Q: What does PBEsol give for Sc₂GaN₃ (space group No. 71)?
A: The isotropic shear modulus μ (Hill approximation) is 127.0 GPa and the isotropic Young's modulus in the Voigt–Reuss–Hill (VRH) scheme is 317.8 GPa.

Task: estimate the PBE result for ScInO₃ (space group No. 155).
Answer: isotropic shear modulus μ (Hill approximation) 65.20 GPa, isotropic Young's modulus in the Voigt–Reuss–Hill (VRH) scheme 172.1 GPa, c11 271.5 GPa, c12 139.8 GPa and c13 104.3 GPa

Q: What does PBEsol give for TiNiAl2 (space group Fm-3m) (remark: doubtful)?
A: The isotropic shear modulus μ (Hill approximation) is 21.85 GPa, the isotropic Young's modulus in the Voigt–Reuss–Hill (VRH) scheme is 62.11 GPa, the c11 is 149.1 GPa, the c12 is 123.0 GPa, the c44 is 30.89 GPa and the ν (Hill average) is 0.421.

Task: estimate the MEAM (force field) result for Pd₃Ni₅ (space group No. 10).
Answer: isotropic shear modulus μ (Hill approximation) 70.67 GPa and isotropic Young's modulus in the Voigt–Reuss–Hill (VRH) scheme 188.3 GPa

Task: estimate the SevenNet-l3i5 (machine-learned potential) result for SrCaFe2O6 (space group P4/mmm).
Answer: isotropic shear modulus μ (Hill approximation) 61.37 GPa, isotropic Young's modulus in the Voigt–Reuss–Hill (VRH) scheme 157.7 GPa, c11 201.2 GPa, c12 83.55 GPa, c13 82.37 GPa and c33 201.4 GPa

Q: What does r2SCAN give for Mg3ZnO4 (space group P4/mmm)?
A: The isotropic shear modulus μ (Hill approximation) is 119.2 GPa, the isotropic Young's modulus in the Voigt–Reuss–Hill (VRH) scheme is 291.6 GPa, the c11 is 345.8 GPa, the c12 is 66.99 GPa and the c13 is 113.1 GPa.

Q: What does MACE-MPA-0 (machine-learned potential) give for MnHgS₂ (space group No. 156) (remark: not the ground state)?
A: The isotropic shear modulus μ (Hill approximation) is 12.66 GPa, the isotropic Young's modulus in the Voigt–Reuss–Hill (VRH) scheme is 34.82 GPa, the c11 is 62.14 GPa, the c12 is 40.23 GPa, the c13 is 33.95 GPa and the c33 is 79.95 GPa.

Q: What does MACE-MPA-0 (machine-learned potential) give for zinc-blende SiGe (space group F-43m)?
A: The isotropic shear modulus μ (Hill approximation) is 42.90 GPa, the isotropic Young's modulus in the Voigt–Reuss–Hill (VRH) scheme is 108.1 GPa, the ΔE (vs. P-3m1 phase) is 5.07 meV/atom, the ν (Hill average) is 0.260, the estimated Vickers hardness (empirical correlation) is 6.478 GPa and the longitudinal sound velocity v_l (polycrystalline) is 5.862 km s⁻¹.

Q: What does MACE-MPA-0 (machine-learned potential) give for Ca3Au8 (space group Im-3m)?
A: The isotropic shear modulus μ (Hill approximation) is 10.02 GPa, the isotropic Young's modulus in the Voigt–Reuss–Hill (VRH) scheme is 27.84 GPa, the c11 is 47.86 GPa, the c12 is 38.59 GPa, the c44 is 16.69 GPa and the ν (Hill average) is 0.389.

Experimentally, unstrained CsPbCl3 (Pm-3m) has a C44 of 5.04 GPa (by ultrasound). Experimentally, unstrained CsPbCl3 (cubic perovskite, Pm-3m) has a shear modulus of 5.67 GPa (323 K, Hill average of single-crystal constants, pulse ultrasonic elastic constants).
Q: What does SCAN give for CsPbCl₃ (space group No. 221) (on the lattice of CsHgCl3)?
A: The isotropic shear modulus μ (Hill approximation) is 16.11 GPa, the isotropic Young's modulus in the Voigt–Reuss–Hill (VRH) scheme is 44.29 GPa, the c11 is 134.6 GPa, the c12 is 21.04 GPa and the c44 is 4.35 GPa.

Task: estimate the PET-OMAD-S (machine-learned potential) result for V₂SiC (space group No. 123).
Answer: isotropic shear modulus μ (Hill approximation) 101.6 GPa, isotropic Young's modulus in the Voigt–Reuss–Hill (VRH) scheme 260.4 GPa, c11 334.3 GPa, c12 172.5 GPa, c13 88.53 GPa and c33 422.3 GPa

Q: What does PET-OMAD-S (machine-learned potential) give for Ge₃Si₃N₈ (space group No. 146)?
A: The isotropic shear modulus μ (Hill approximation) is 115.4 GPa, the isotropic Young's modulus in the Voigt–Reuss–Hill (VRH) scheme is 295.3 GPa, the c11 is 410.1 GPa, the c12 is 143.4 GPa, the c13 is 114.9 GPa and the c33 is 444.3 GPa.